DFT results

At the GW (G₀W₀@HSE06) level, tetragonal IrSr₂H₅ (space group I4mm, #107) (+2.4% uniaxial strain along [001]) shows a calculated bandgap energy of 1.94 eV.

According to r²SCAN+rVV10, trigonal VTiSeTe₃ (space group P3m1, #156) has an E_f of -0.64 eV/atom.

At the HSE12s level, rhombohedral ZrBi₂SrO₆ (space group R3, #146) shows a calculated lowest direct band-gap energy E_dir of 4.392 eV.

At the LDA level, monoclinic Sn₂In (space group C2/m, #12) shows a cell volume per atom of 25.7 Å3/atom.

According to HSE, Ga3AlPAs3 (space group Pmm2) has a calculated bandgap energy of 1.88 eV.

At the r²SCAN level, tetragonal Mo₃Nb₅ (space group P4/mmm, #123) (at 1.5 GPa) shows a DOS within ~0.2 eV of E_F of 0.751 states/eV per atom.

At the SOGGA level, Heusler SnPd₂Y (at 10 GPa) shows a cell volume per atom of 17.4 Å3/atom. In the lab, SnPd2Y (Fm-3m) at ambient pressure shows a volume of 18.81 Å³/atom (diffraction).

At the GGA-PBEsol level, triclinic Hg₂Cd₄S₄TeSe (space group P1, #1) (+3% biaxial strain in the (001) plane) shows a cell volume per atom of 27.7 Å3/atom.

At the HSE level, monoclinic Ge₄S₇O (space group Cm, #8) shows a reciprocal of the direction-averaged inverse hole effective mass of 0.493 mₑ.

At the LDA level, monoclinic Cd₃MgS₂Te₂ (space group Pm, #6) (on the lattice of MgZn3S2Te2) shows a calculated lowest direct band-gap energy E_dir of 0.758 eV.

According to LDA, monoclinic HfLi₂RbCsSe₄ (space group P2, #3) has a reciprocal of the direction-averaged inverse hole effective mass of 1.048 mₑ.

At the GGA-PBEsol level, tetragonal Zn₂MnBa₂As₂O₂ (space group I4/mmm, #139) (-0.5% biaxial strain in the (001) plane) shows a cell volume per atom of 18.4 Å3/atom.

According to r²SCAN, orthorhombic Ti₃W₆Al₂Ta (space group Imm2, #44) has a cell volume per atom of 16.0 Å3/atom.

According to GGA-PBEsol, CrB-type calcium monosilicide (-2% uniaxial strain along [100]) has a cell volume per atom of 22.8 Å3/atom. In experiments on unstrained CaSi (Cmcm), the volume is 24.22 Å³/atom (diffraction).

At the mTASK level, kesterite copper zinc germanium sulfide (space group I4̄, #82) shows a calculated bandgap energy of 1.66 eV. In experiments on Cu2ZnGeS4 (I-4), the band gap is 2.07 eV (300 K, optical transmission).

At the r²SCAN level, monoclinic CrLi₂OCl₅ (space group Cm, #8) (remark: doubtful) shows a reciprocal of the direction-averaged inverse hole effective mass of 3.547 mₑ.